| Formula | Space group | Case | Method | Remark | Result | experiment |
|---|---|---|---|---|---|---|
| Sb2O3 | Fd-3m | - | r²SCAN | - | volume per atom 18 A^3/atom | volume = 17.10 Å³/atom (diffraction) |
| Li3MgCu2GaSi | P-4m2 | - | r²SCAN | - | E_form -0.3 eV per atom | - |
| beta-zinc molybdenum oxide | - | - | MPB, on r²SCAN with the gap of HSE06 | - | smallest centre-to-centre separation of a waveguide pair at λ = 450 nm 486 nm | - |
| SnGeSbP | P4mm | (110) surface | r²SCAN+rVV10 | - | surface formation energy 0.6 J/m^2 | - |
| NaLiSrMgF6 | Pc, #7 | - | r²SCAN | - | volume per atom 12 A^3/atom | - |
| CuInTe2 (copper indium ditelluride) | P-4m2, #115 | temperature: 300 | Boltzmann equation in PET-MAD, on a structure that the potential relaxed and DFT didn't | - | average phonon thermal conductivity at 300 K from Boltzmann transport with an ML potential 9.71 W/mK; lattice thermal conductivity (LTC) along the highest-LTC direction, MLFF-based BTE, 300 K 10.31 W/mK; κL along the lowest-κ direction at 300 K (MLIP, BTE) 8.50 W/mK; κL anisotropy (max/min) at 300 K from the phonon BTE with an ML potential 1.21; average isotopically pure lattice thermal conductivity at 300 K (BTE, machine-learning potential) 9.85 W/mK; mean ratio of phonon linewidth to phonon frequency at 300 K from the Boltzmann equation with MLIP force constants 1.39 % | CuInTe2 (chalcopyrite, I-42d): thermal conductivity = 4.9 W/(m K) (300 K) |
| Ag2HgBr4 (silver tetrabromomercurate(II)) | Cmmm, #65 | - | r²SCAN+rVV10 | - | compression modulus 34 GPa | - |
| Na5Ba2Te2 | P4/nmm, #129 | - | r²SCAN | - | E_form -0.9 eV per atom | - |
| ReGaGe | I4mm, #107 | - | r²SCAN | - | volume per atom 14 A^3/atom | - |
| ScHS | P63/mmc | - | r²SCAN | - | volume per atom 13 A^3/atom | - |
| CuZn | P-6m2, #187 | - | G₀W₀@r²SCAN | - | G0W0 electron lifetime at 2 eV 14.5 fs; hot-electron inelastic mean free path at 2 eV calculated with G0W0 17.9 nm; hot-electron inelastic mean free path at 5 eV calculated with G0W0 5.3 nm; G0W0 quasiparticle lifetime of holes 2 eV below the Fermi level 17.6 fs; hole λ_inel (2 eV, G₀W₀) 8.5 nm | - |
| Al2SiO4F2 | P4_2/mnm, #136 | temperature: 300, grain: 20 | Boltzmann equation in r²SCAN | - | directionally averaged lattice thermal conductivity κL at 300 K from the r2SCAN phonon BTE 24.53 W/mK; smallest eigenvalue of the κL tensor at 300 K (r2SCAN-BTE) 22.98 W/mK; max/min LTC anisotropy at 300 K (DFT-r2SCAN + BTE) 1.10; average phonon broadening relative to mode frequency at 300 K from the BTE with the r2SCAN functional 0.76 %; wave-like tunneling fraction of the lattice thermal conductivity at 300 K from the Boltzmann transport equation with r2SCAN 2.81 %; r²SCAN κl,avg at T = 300 K and grain size d = 20 nm 11.0 W/mK | Al2SiO4F2 (topaz, Pnma): thermal conductivity = 23.4 W/(m K) (273 K, mineral) |
| BeZnSn2As4 | I-4, #82 | - | r²SCAN | - | magnetization M 0.0 μ_B/atom | - |
| Be2PdS3 | P4_2/mmc, #131 | - | r²SCAN | - | volume per atom 16 A^3/atom | - |
| Zn2BeTe3 | Cc, #9 | - | r²SCAN with the gap of HSE06, with independent particles | - | k (film, λ = 633 nm) 0.00; optical constant n of the film at a wavelength of 633 nm 2.87 | - |
| Ir2B3 | P6_3/mmc, #194 | - | r²SCAN, from the Fermi surface | - | directionally averaged Drude plasma energy 4.70 eV | - |
| K2InGaSn4 | P212121 | - | phonons at Γ and the response to a field (r²SCAN+rVV10) | - | DC dielectric constant specified in the AMSET settings 22.0; effective polar phonon energy 8 meV | - |
| Tm2Mo2O7 | P1 | - | r²SCAN+U, at 300 K with vibrations | - | V(300 K) from r2SCAN+U including phonons 12.28 A^3/atom | - |
| KSr2As | R-3m, #166 | - | r²SCAN+rVV10 | the magnetic order is undecided | largest local moment 0.04 μ_B; volume magnetization μ0M 0.03 T; magnitude of the spin polarisation of the Fermi-level density of states 28 % | - |
| KCu3O2 | P-3m1, #164 | - | r²SCAN+rVV10 | - | ρ 4.18 g/cm3; formation energy with respect to competing phases 76 meV/atom; cohesive energy per atom 3.92 eV per atom | - |
| DyNiB4(111) slab | I4/mmm, #139 | spin polarization neglected | r²SCAN | - | WF 4.2 eV | - |
| Y7O6F9 | P2/c, #13 | - | r²SCAN | - | ρ 5.09 g/cm3; formation energy with respect to competing phases 14 meV/atom; cohesive energy per atom 6.68 eV per atom | - |
| AgInGaAsS2 | Imm2, #44 | - | HSE06 | - | magnetization M 0.0 μ_B/atom | - |
| YHF2(110) slab | Fm-3m, #225 | - | r²SCAN | perhaps lowered by a distortion | surface formation energy 0.7 J/m^2 | - |